First-principles data

Calculations on Li substituting for Zn in ZnTa2N4 [I41/amd] (1 in 4) with r2SCAN yield a substitution energy of 0.58 eV.
With HSE06+D3(BJ), we obtain for a sheet of InSbO3 [R-3] (2 layers) a calculated smallest valence-to-conduction band gap at the same k-point of 4.332 eV.
Calculations on a (10-10) film of LiLaAg2P2 (about 15 Å thick (on the ordered crystal's own axes)) with HSE06 yield an E_vac − E_VBM of 4.75 eV.
Calculations on the (100) surface of Ir4Ni [I4/m] (14.9 Å film) with vdW-DF3-opt2 yield an average DOS within approximately ±0.2 eV of the Fermi level of 1.306 states/eV per atom.
Calculations on rhombohedral Zn4Si3GeO12 [R3] with LC-ωPBE (remark: doubtful: it includes the strain energy of another functional's geometry) yield a mixing enthalpy with respect to R3c ZnGeO3 and R3c ZnSiO3 of 5.584 meV atom⁻¹.
With PBEsol, we obtain for Ti3Mo3Al2 [R32] (remark: without LO-TO splitting) a highest-frequency Γ mode without LO–TO splitting of 337 cm^-1.
With HSE06, we obtain for a neutral Al monovacancy (site 1 of 2) in monoclinic AlB2N3 [Pm] (48-atom simulation cell) a calculated HOMO-LUMO energy gap ΔE_HL of 1.916 eV, a total magnetic moment per cell of 3 Bohr magnetons and a highest spin magnetic moment among all atomic sites of 0.593 Bohr magnetons.
Calculations on an In-for-Ni substitution in tetragonal FePt2Ni [P4/mmm] (sublattice concentration 1/8) with HSE06 (remark: doubtful) yield a total magnetic moment per cell of 42.62 Bohr magnetons.
With HSE06, we obtain for rhombohedral Ir (iridium) [R-3m] an average DOS within approximately ±0.2 eV of the Fermi level of 0.808 states/eV per atom and a Fermi velocity averaged over the Fermi surface of 6.670 10⁵ m/s.
Calculations on a (1 1 0)-oriented surface of polar orthorhombic zirconium oxide (10.9-Å-thick slab) with r2SCAN yield an EA of 1.83 eV. As measured, ZrO2 (phase not stated) has an electron affinity of 2.07 eV.
With BEEF-vdW, we obtain for neutral Mo on the W site (site 3 of 3) in tetragonal TaW6Mo [P4/mmm] (32-atom simulation cell) an average DOS within approximately ±0.4 eV of the Fermi level of 0.428 states/eV per atom.
With r2SCAN, we obtain for a (0 1 0)-oriented surface of orthorhombic RuIrO4 [Cmmm] (12.6-Å-thick slab) an avg. NN distance r_NN of 1.946 angstrom, a slab thickness d between the centres of the outermost atoms of 12.03 angstrom and a minimum nearest-neighbour distance of 1.881 angstrom.
Calculations on monoclinic FeIr5 [Cm] with PBEsol yield a total magnetic moment per atom of 0.42 Bohr magnetons per atom.
Calculations on the (001) surface of ScHfNi [Pnma] (7.6 Å film) with r²SCAN+rVV10 yield an E_vac − E_F of 3.07 eV.
Calculations on Pd2ZnIn [Fm-3m] with r²SCAN+D3(BJ) yield a formation enthalpy of -0.57 eV/atom.
With AM05, we obtain for a neutral Ag monovacancy in monoclinic Ca3Pd7Ag2 [C2/m] (36-atom simulation cell) an average DOS within approximately ±0.4 eV of the Fermi level of 0.486 states/eV per atom.
Calculations on orthorhombic magnesium germanium nitride [Pna21] with vdW-DF2 yield a calculated band gap E_g of 3.03 eV. When MgGeN2 (Pna21) is measured, the band gap is 4.28 eV (film, optical transmittance).
Calculations on a neutral Ge monovacancy (site 1 of 6) in triclinic Ge6SiC [P1] (32-atom host supercell, chemical potentials taken from the elemental phases) with BEEF-vdW (remark: doubtful: it includes the strain energy of another functional's geometry) yield a formation energy of 1.08 eV.
Calculations on hexagonal AlTiSiN [P63mc] with r²SCAN-L yield an average DOS within approximately ±0.2 eV of the Fermi level of 0.598 states/eV per atom.
Calculations on a (1 0 0)-oriented surface of orthorhombic MgRuGa [Amm2] (14.7-Å-thick slab) with LDA (remark: doubtful: it includes the strain energy of another functional's geometry) yield a surface energy σ of 1.50 J/m2.
Calculations on Ga6As3P2Sb [Cm] with HSE06 yield an average distance from P to its 4 nearest neighbors of 2.410 angstrom and an average distance from As to its 4 nearest neighbors of 2.456 angstrom.
With r2SCAN, we obtain for a neutral Sc monovacancy (site 4 of 6) in rhombohedral YSc6InN8 [R3m] (48-atom simulation cell) (remark: doubtful: the moment doesn't fit the electron count, so bands are partly filled on this k-mesh) a total magnetic moment per cell of 2.118 Bohr magnetons and a highest spin magnetic moment among all atomic sites of 0.386 Bohr magnetons.
Calculations on neutral Pu on the Na site (site 2 of 3) in monoclinic Na5PuO6 [C2/m] (36-atom host supercell, chemical potentials taken from the elemental phases) with MACE-MPA-0 (machine-learned potential) yield a formation energy of -4.89 eV.
With LDA, we obtain for tetragonal YNi2Al2 [I4/mmm] an average DOS within approximately ±0.2 eV of the Fermi level of 0.834 states/eV per atom.
Calculations on a Pb-for-Ge substitution in cubic Fe3Ge [Pm-3m] (sublattice concentration 1/8) with PBEsol yield an average DOS within approximately ±0.4 eV of the Fermi level of 0.944 states/eV per atom, a spin polarisation in the vicinity of the Fermi level of -52.95 %, a total magnetic moment per cell of 50.13 Bohr magnetons and a highest spin magnetic moment among all atomic sites of 2.164 Bohr magnetons.
Calculations on a (1 0 0)-oriented surface of orthorhombic Mg2YIn3 [Cmmm] (6.8-Å-thick slab) with HSE06 yield an E_vac − E_F of 3.67 eV.
With r2SCAN, we obtain for orthorhombic Ag3AsSe4 [Pmn21] an electron effective mass of 0.11 m0.
With SG4, we obtain for a (0 0 1)-oriented surface of orthorhombic LaNiGe2 [Cmcm] (4.2-Å-thick slab) an average DOS within approximately ±0.2 eV of the Fermi level of 0.888 states/eV per atom.
With TM, we obtain for a Pt-for-Pd substitution in cubic TaPdCu4 [F-43m] (sublattice concentration 1/4) (remark: doubtful: the cell isn't fully relaxed) a substitution energy of -0.51 eV.
With r2SCAN, we obtain for neutral Ag on the Pd site in tetragonal Pd4Ag3Te [I4/mmm] (32-atom simulation cell) an average DOS within approximately ±0.4 eV of the Fermi level of 0.412 states/eV per atom.
Calculations on monoclinic TiVNi2SiGe3 [C2/m] with N12 yield an average DOS within approximately ±0.4 eV of the Fermi level of 0.647 states/eV per atom.
Calculations on monoclinic ScNbO4 (scandium niobate) [C2/c] with HSEsol yield a calculated smallest valence-to-conduction band gap at the same k-point of 5.068 eV. As measured, ScNbO4 (monoclinic wolframite-type, P2/c) has a band gap of 4.8 eV (powder, UV-vis diffuse reflectance).